Formula	Space group	Method	Formation energy per atom [eV atom⁻¹]	measured
Na5LuW4O16	C2/m	r2SCAN meta-GGA	-2.4	-
Mg3Pt3Ge2Sb	Imm2	r2SCAN meta-GGA	-0.7	-
Li2CdZnP2	P-4m2	r2SCAN meta-GGA	-0.6	-
zinc(II) sulfide (ZnS)	P3m1	r2SCAN meta-GGA	-1.0	ZnS (sphalerite, F-43m): formation enthalpy = -1.0674 eV/atom (298.15 K)
indium monoiodide (InI)	P63/mmc	HSE06+D3	-0.4	InI (Cmcm): formation enthalpy = -27.8 kcal/mol (298 K)
KBCN	Cc	r2SCAN+rVV10	-0.1	-
Ag2TaNbO6	C2/m	r2SCAN meta-GGA	-2.2	-
YMgS2	R-3m	r2SCAN+rVV10	-1.9	-
Bi3CdO5I	P21	r2SCAN+D4	-1.2	-
Zr6FeSe2	P-62m	r2SCAN meta-GGA	-0.7	-
indium(I) tetrafluoroborate (InBF4)	P4/nmm	r2SCAN+rVV10	-2.7	-
GeSiO4	I-4	DFT (PBEsol)	-2.2	-
BaSmO(BO3)	P-6m2	r2SCAN meta-GGA	-3.3	-
ThPa3Co4Sn4	P-43m	r2SCAN meta-GGA	-0.4	-
SrGaAlO4	P1	r2SCAN meta-GGA	-2.9	-
SrGa6	P4/mmm	r2SCAN meta-GGA	-0.3	-
SnBrF	P21	r2SCAN+rVV10	-1.6	-
YSb3	Pm-3m	r2SCAN meta-GGA	-0.4	-
potassium monoxide (K2O)	P-62m	HSE06+D3	-1.2	K2O (Fm-3m): formation enthalpy = -361.5 kJ/mol (298 K)
SnF4	R3m	r2SCAN meta-GGA	-2.6	SnF4 (I4/mmm): formation enthalpy = -1171 kJ/mol, or -2.428 eV/atom
CsTaF6	R-3	r2SCAN meta-GGA	-3.5	-
CaTl2P2	P63/mmc	r2SCAN meta-GGA	-0.5	-
PbBr2	R-3m	r2SCAN+rVV10	-1.0	PbBr2 (Pnma): formation enthalpy = -66 kcal/mol, or -0.954 eV/atom (298 K)
Pt2Al3Si	Pn-3m	r2SCAN meta-GGA	-0.9	-